{"compound": "tetragonal AuBr7Rb2", "space_group": "I4/mmm, tetragonal", "method": "vdW-DF-C09", "theoretical band-gap energy [eV]": 1.2}
{"compound": "cubic GaPd2Zr", "space_group": "Fm-3m, cubic", "method": "DFT-LDA", "theoretical band-gap energy [eV]": 0.0}
{"compound": "orthorhombic AgSScTe", "space_group": "I212121, orthorhombic", "method": "HSE03", "theoretical band-gap energy [eV]": 1.7}
{"compound": "tetragonal HfO3Sr", "space_group": "I4/mcm, tetragonal", "system": "[110] axis strained uniaxially by -1.5%", "method": "HSE06 hybrid DFT", "theoretical band-gap energy [eV]": 5.7, "experimental value": "unstrained HfO3Sr (cubic perovskite, Pm-3m): band gap = 6.1 eV"}
{"compound": "trigonal NiTi", "space_group": "P-3, trigonal", "method": "optPBE-vdW", "theoretical band-gap energy [eV]": 0.0, "experimental value": "NiTi (phase not stated): band gap = 0 eV (metallic, no gap)"}
{"compound": "Pb2CdS2Se", "space_group": "Imm2", "system": "+2.25% shear strain between [001] and [100]", "method": "optB86b-vdW", "theoretical band-gap energy [eV]": 0.4}
{"compound": "C14 Laves phase Cr2Ti", "method": "HISS", "theoretical band-gap energy [eV]": 0.0}
{"compound": "TaAs", "space_group": "I41md", "method": "WC", "theoretical band-gap energy [eV]": 0.0}
{"compound": "KLiTlBi", "space_group": "R3m", "method": "DFT-LDA", "theoretical band-gap energy [eV]": 0.0}
{"compound": "Pd8Mn", "space_group": "I4/mmm", "system": "spins alternating (001) planes", "method": "HSE06 hybrid DFT", "theoretical band-gap energy [eV]": 0.0}
{"compound": "orthorhombic O4Sr3Zn", "space_group": "Amm2, orthorhombic", "method": "HSE06 hybrid DFT", "theoretical band-gap energy [eV]": 3.3}
{"compound": "orthorhombic Al6Cu5Ru", "space_group": "Cmmm, orthorhombic", "method": "GGA-PBEsol", "theoretical band-gap energy [eV]": 0.0}
{"compound": "C3H20N4O10", "space_group": "Fmm2", "system": "at 2 GPa", "method": "r2SCAN+D3(BJ)-ATM", "theoretical band-gap energy [eV]": 5.7}
{"compound": "monoclinic CH7N7O4", "space_group": "Pc, monoclinic", "system": "-2% equibiaxial strain in (001)", "method": "r2SCAN+D3(BJ)", "theoretical band-gap energy [eV]": 2.4}
{"compound": "monoclinic Ag2HgSSnTe3", "space_group": "Cm, monoclinic", "method": "HSE06 hybrid DFT", "theoretical band-gap energy [eV]": 0.4}
{"compound": "trigonal AsCd6Cs3P5Rb3", "space_group": "P31m, trigonal", "system": "[1-100] axis strained uniaxially by -1.5%", "method": "HSE06 hybrid DFT", "theoretical band-gap energy [eV]": 0.8}
{"compound": "wurtzite CdTe", "space_group": "P63mc, hexagonal", "system": "+1.6% equibiaxial strain in (10-10)", "method": "B3LYP", "theoretical band-gap energy [eV]": 1.5, "experimental value": "CdTe (P63mc): band gap = 1.47 eV (film, UV-Vis absorption)"}
{"compound": "InGa2Sb3As6", "space_group": "P3m1", "method": "HSE06 hybrid DFT", "theoretical band-gap energy [eV]": 0.0}
{"compound": "trigonal AgTe4W2", "space_group": "P3m1, trigonal", "method": "DFT-LDA", "theoretical band-gap energy [eV]": 0.0}
{"compound": "rhombohedral AlH6La", "space_group": "R-3m, rhombohedral", "method": "r2SCAN meta-GGA", "theoretical band-gap energy [eV]": 0.9}
{"compound": "monoclinic Ge2PdTa2", "space_group": "C2/m, monoclinic", "system": "with the lattice vectors of NiTa2Ge2", "method": "GGA-PBEsol", "theoretical band-gap energy [eV]": 0.0}
{"compound": "monoclinic Ni3P4PdZr3", "space_group": "Pm, monoclinic", "system": "with the lattice vectors of Zr3PdNi3As4", "method": "HSE06 hybrid DFT", "theoretical band-gap energy [eV]": 0.0}
{"compound": "monoclinic benzene (C6H6)", "system": "P = 3 GPa", "method": "DSH", "theoretical band-gap energy [eV]": 6.4}
{"compound": "antiperovskite GeOSr3", "space_group": "Pnma, orthorhombic", "method": "PBEsol0", "remark": "doubtful: the k-mesh, or the interpolation on it, may be too coarse", "theoretical band-gap energy [eV]": 1.4}
{"compound": "monoclinic MnTe4Ti", "space_group": "C2/m, monoclinic", "system": "P = 4 GPa", "method": "r2SCAN+rVV10", "theoretical band-gap energy [eV]": 0.0}
{"compound": "monoclinic F6In2Ti", "space_group": "C2/m, monoclinic", "method": "RS-DDH", "theoretical band-gap energy [eV]": 2.6}
{"compound": "YSc2InC", "space_group": "P4/mmm", "method": "r2SCAN meta-GGA", "theoretical band-gap energy [eV]": 0.0}
{"compound": "Pt2Si", "space_group": "P-62m", "system": "+4.5% shear strain between [1-100] and [11-20]", "method": "GGA-PBEsol", "theoretical band-gap energy [eV]": 0.0}
{"compound": "orthorhombic K2O4PTl", "space_group": "Imm2, orthorhombic", "system": "+0.75% equibiaxial strain in (001)", "method": "DD-RSH-CAM", "theoretical band-gap energy [eV]": 6.8}
{"compound": "rhombohedral AlHgSSb", "space_group": "R3m, rhombohedral", "method": "HSEsol", "theoretical band-gap energy [eV]": 0.3}
{"compound": "rhombohedral COSe", "space_group": "R3m, rhombohedral", "method": "TASK", "theoretical band-gap energy [eV]": 5.3}
{"compound": "orthorhombic Cd2MgO5Zn2", "space_group": "C2221, orthorhombic", "method": "PBEsol+D3(BJ)", "theoretical band-gap energy [eV]": 0.5}